Computed values

Formula & Space group & Case & Functional & Remark & Result & experimental value \\
\hline
B2NSb & R3m & - & DFT-PBE & - & mean density of states in a window of roughly ±0.2 eV centred on E$_{F}$ 0.185 states/eV per atom; mean carrier speed at the Fermi energy 4.006 10⁵ m/s & - \\
CaFe2HfO6 & R32 & - & DFT-PBE & - & mean density of states in a window of roughly ±0.2 eV centred on E$_{F}$ 0.454 states/eV per atom; spin polarisation near the Fermi level -75.08 %; highest spin moment of any atom 2.724 Bohr magnetons & - \\
BiPb & R$\bar{3}$m, rhombohedral & - & LAK & - & mean density of states in a window of roughly ±0.2 eV centred on E$_{F}$ 0.547 states/eV per atom; mean carrier speed at the Fermi energy 11.33 10⁵ m/s & - \\
CuNiZr & P$\bar{6}$2m, hexagonal & uniaxial [1$\bar{1}$00] strain of +1.5% & DFT-PBEsol & - & mean density of states in a window of roughly ±0.2 eV centred on E$_{F}$ 0.707 states/eV per atom; E$_{strained}$ − E$_{unstrained}$ 0.764 meV atom⁻¹ & - \\
Ag$_{3}$Ni$_{3}$Sn$_{2}$ & Pm, monoclinic & (001) biaxial strain, ε = +2.4% & DFT-PBE & - & mean density of states in a window of roughly ±0.2 eV centred on E$_{F}$ 0.489 states/eV per atom; E$_{strained}$ − E$_{unstrained}$ 6.964 meV atom⁻¹; mean in-plane stress σ$_{∥}$ (positive = tensile) 2.725 GPa & - \\
HfNiSi$_{4}$ & R$\bar{3}$m, rhombohedral & - & DFT-PBE & - & mean density of states in a window of roughly ±0.2 eV centred on E$_{F}$ 0.322 states/eV per atom & - \\
BiCuLi$_{2}$ & Fm$\bar{3}$m, cubic & at a pressure of 16 GPa & WC & - & mean density of states in a window of roughly ±0.2 eV centred on E$_{F}$ 0.279 states/eV per atom; mean carrier speed at the Fermi energy 8.328 10⁵ m/s & - \\
NbTe$_{4}$W & - & two-dimensional structure & PW91 & - & mean density of states in a window of roughly ±0.2 eV centred on E$_{F}$ 0.652 states/eV per atom & - \\
CGe$_{2}$PbSi$_{2}$ & Imm2, orthorhombic & in the SnSi$_{2}$CGe$_{2}$ lattice & DFT (r2SCAN) & - & mean density of states in a window of roughly ±0.2 eV centred on E$_{F}$ 0.261 states/eV per atom & - \\
Si$_{2}$TiV & Cmmm, orthorhombic & +3% [001] uniaxial strain, lateral dimensions fixed & DFT (r2SCAN) & - & mean density of states in a window of roughly ±0.2 eV centred on E$_{F}$ 0.624 states/eV per atom; mean carrier speed at the Fermi energy 3.457 10⁵ m/s; E$_{strained}$ − E$_{unstrained}$ 10.66 meV atom⁻¹; uniaxial stress (tension positive) 7.915 GPa & - \\
Ba2Mn3As2O2 & I-4m2 & -3% uniaxial strain along [110] & DFT-PBEsol & - & mean density of states in a window of roughly ±0.2 eV centred on E$_{F}$ 0.434 states/eV per atom; highest spin moment of any atom 3.075 Bohr magnetons; E$_{strained}$ − E$_{unstrained}$ 4.450 meV atom⁻¹; uniaxial stress (tension positive) -2.011 GPa & - \\
Co2PdNi & P-6m2 & - & RPBE & - & mean density of states in a window of roughly ±0.2 eV centred on E$_{F}$ 1.056 states/eV per atom; mean carrier speed at the Fermi energy 3.060 10⁵ m/s; spin polarisation near the Fermi level -70.68 %; highest spin moment of any atom 1.919 Bohr magnetons & - \\
β′-AgZn & - & - & DFT (r2SCAN) & - & mean density of states in a window of roughly ±0.2 eV centred on E$_{F}$ 0.230 states/eV per atom; mean carrier speed at the Fermi energy 15.68 10⁵ m/s; shear modulus (VRH average) 24.69 GPa; modulus of elasticity (Hill average) 68.89 GPa; c$_{11}$ 115.2 GPa; c$_{12}$ 106.2 GPa & C11 101.9 GPa (ultrasonic pulse-echo data of Matsuo 1980) \\
Ge$_{2}$PbTa & Pmm2, orthorhombic & - & DFT-PBE & doubtful & mean density of states in a window of roughly ±0.2 eV centred on E$_{F}$ 0.400 states/eV per atom & - \\
AlB2-type hafnium diboride & - & - & WC & - & mean density of states in a window of roughly ±0.2 eV centred on E$_{F}$ 0.096 states/eV per atom & - \\
S$_{2}$Se$_{2}$VW & P3m1, trigonal & - & PBE+D3(BJ) & - & mean density of states in a window of roughly ±0.2 eV centred on E$_{F}$ 0.294 states/eV per atom; spin polarisation near the Fermi level -36.77 %; highest spin moment of any atom 0.733 Bohr magnetons & - \\